Simulation summary

Q: What does WC give for a (0001) slab of rhombohedral Sb (14.7 Å slab) (remark: doubtful: it includes the strain energy of another functional's geometry)?
A: The E_surf is 0.3 J/m2.

Q: What does DFT (PBEsol) give for a nanosheet of HfZrSe4?
A: The average distance from each atom to its closest neighbor is 2.660 Å, the distance between the outermost atomic planes is 3.155 Å, the unit cell dimension a is 3.729 Å, the unit cell dimension b is 6.443 Å and the avg. distance from Se to its 3 NNs is 2.666 Å.

Task: estimate the DFT (PBE) result for a (10-10) slab of hexagonal InGaO3 (11.5 Å slab).
Answer: CBM depth below vacuum 4.8 eV

Q: What does optB88-vdW give for a neutral missing Hf atom in trigonal HfTaSe4 [P-3m1, #164] (24-atom supercell, referenced to the pure elements)?
A: The E_form is 6.6 eV.

Task: estimate the vdW-DF2 result for substitutional As on the S site in rhombohedral ZnGaPS [R3m, #160] (1 out of 7) (remark: doubtful: it includes the strain energy of another functional's geometry).
Answer: ΔE_sub 2.6 eV

Task: estimate the optB88-vdW result for a (100) slab of orthorhombic HfNF [Pmn21, #31] (6.6 Å slab).
Answer: CBM depth below vacuum 2.8 eV

Q: What does MACE-MPA-0+D3(BJ) (machine-learned potential) give for orthorhombic CdSb [Pbca, #61]?
A: The heat of formation is 0.0 eV/atom.
Measurements on it find a formation enthalpy of -14.4 kJ/mol (298 K).

Task: estimate the rev-vdW-DF2 result for a nanosheet of monoclinic SnGeSe2 [P21/m, #11] (N = 2 layers).
Answer: CBM depth below vacuum 4.1 eV

Task: estimate the PW91 result for a neutral Li-on-Ga antisite defect in cubic LiAg2Ga [Fm-3m, #225] (32-atom host supercell).
Answer: D(E) averaged from about 0.4 eV below to about 0.4 eV above EF 0.269 states/eV per atom

Task: estimate the DFT (PBEsol) result for a thin (100)-oriented layer of WIr (~11 Å thick, outermost Ir replaced by Rh).
Answer: D(E) averaged from about 0.2 eV below to about 0.2 eV above EF 0.750 states/eV per atom

Task: estimate the WC result for a (110) slab of tetragonal TiNbC2 [P4/mmm, #123] (8.8 Å slab) (remark: doubtful: it includes the strain energy of another functional's geometry).
Answer: E_surf 1.6 J/m2

Task: estimate the DFT (PBE) result for the (100) surface of Co3Pd [Imm2] (3.9 Å film).
Answer: net spin moment 1.5 μB per atom

Task: estimate the DFT (r2SCAN) result for the (010) surface of In2AlPAs2 [Cm] (8.4 Å film).
Answer: ionization potential (IP) 5.5 eV

Q: What does DFT (PBEsol) give for Ga substituting for Al in TaOs2Al [Fm-3m] (1 in 8)?
A: The unit cell dimension a is 6.173 Å, the average bond length at the dopant site (8 nearest neighbors) is 2.685 Å and the volume change per atom is 0.072 %.

Task: estimate the DFT (PBEsol) result for a nanosheet of InSbTe3 (remark: doubtful).
Answer: CBM depth below vacuum 5.0 eV

Task: estimate the rev-vdW-DF2 result for a sheet of orthorhombic GeS [Pnma] (2 layers).
Answer: calculated lowest direct bandgap 1.409 eV
Experimentally, bulk GeS (Pnma) has a smallest direct gap of 1.7 eV (single crystal, 20 K, photoreflectance).

Q: What does MACE-MPA-0 (machine-learned potential) give for a neutral Ti vacancy in Ti2SiGeO8 [Immm] (36-atom cell, from the pure elements)?
A: The E_form is 13.5 eV.

Q: What does DFT-LDA give for rhombohedral BaSr2Zr2Nb2O12 [R3m, #160]?
A: The directional harmonic mean hole mass ⟨1/mh*⟩⁻¹ is 1.306 m₀.

Q: What does DFT (r2SCAN) give for a (11-20) slab of trigonal SiSn [P3m1, #156] (8.5 Å slab, dangling bonds saturated with H) (remark: doubtful: it includes the strain energy of another functional's geometry)?
A: The surface formation energy with respect to the bulk and H2 molecules is 0.299 J/m2.

Task: estimate the DFT (PBEsol) result for Ta2As3P [Cm].
Answer: heat of formation -0.6 eV/atom

Task: estimate the vdW-DF result for a (11-20) slab of rhombohedral AlCu [R-3m, #166] (5.6 Å slab).
Answer: vacuum work function 4.0 eV

Q: What does DFT (PBEsol) give for monoclinic Ga2AlPAs2 [Pm, #6]?
A: The heat of formation is -0.4 eV/atom.

Task: estimate the HSE06@PBE result for a (010) film of MgZnO2 (about 11 Å thick ({10-10} on the underlying hexagonal axes)).
Answer: CBM depth below vacuum 3.2 eV

Q: What does DFT (PBE) give for substitutional P on the Se site (site 1 of 3) in trigonal Cd4Se3Te [P3m1, #156] ((0001)-oriented, in-plane biaxial strain of +2.4%, 1 of 12 sites doped) (remark: doubtful)?
A: The cell spin magnetic moment is 0.129 μ_B and the largest on-site spin moment is 0.019 μ_B.

Q: What does PBE+D3(BJ) give for a neutral missing Al atom (site 2 of 3) in trigonal GaAlN2 [P3m1, #156] (48-atom supercell, referenced to the pure elements) (remark: doubtful: it includes the strain energy of another functional's geometry)?
A: The E_form is 9.3 eV.

Task: estimate the DFT (PBE) result for cubic Ti6AlTlN2 [Fm-3m, #225].
Answer: heat of formation -0.8 eV/atom

Task: estimate the DFT-LDA result for a (001) slab of tetragonal rutile VO2 (4.1 Å slab).
Answer: vacuum work function 4.9 eV
Experimentally, VO2 (P21/c) has a work function of 4.81 eV.

Task: estimate the DFT (PBE) result for a (100) slab of tetragonal TiMoN [I-4m2, #119] (6.4 Å slab).
Answer: average distance from each atom to its closest neighbor 2.041 Å, slab thickness between the outermost nuclei 4.649 Å and shortest interatomic distance d_min 1.982 Å

Task: estimate the DFT (PBEsol) result for a (110) slab of zinc-blende SnC (8.9 Å slab, dangling bonds saturated with H).
Answer: nucleus-to-nucleus film thickness excluding hydrogen atoms 7.104 Å and smallest separation between two non-hydrogen atoms 2.158 Å

Q: What does DFT (r2SCAN) give for monoclinic Hg4Mg5ZnS4Te6 [Pm, #6] (remark: doubtful: it includes the strain energy of another functional's geometry)?
A: The alloy formation enthalpy from the Cm parent compounds Hg2Zn3S2Te3 and Hg2Mg3S2Te3 is -8.209 meV atom⁻¹.

Q: What does DFT (PBE) give for a (100) slab of tetragonal Zr2N [P42/mnm, #136] (13.4 Å slab)?
A: The D(E) averaged from about 0.2 eV below to about 0.2 eV above EF is 0.796 states/eV per atom.

Q: What does DFT (PBE) give for B1 TiC?
A: The D(E) averaged from about 0.4 eV below to about 0.4 eV above EF is 0.151 states/eV per atom.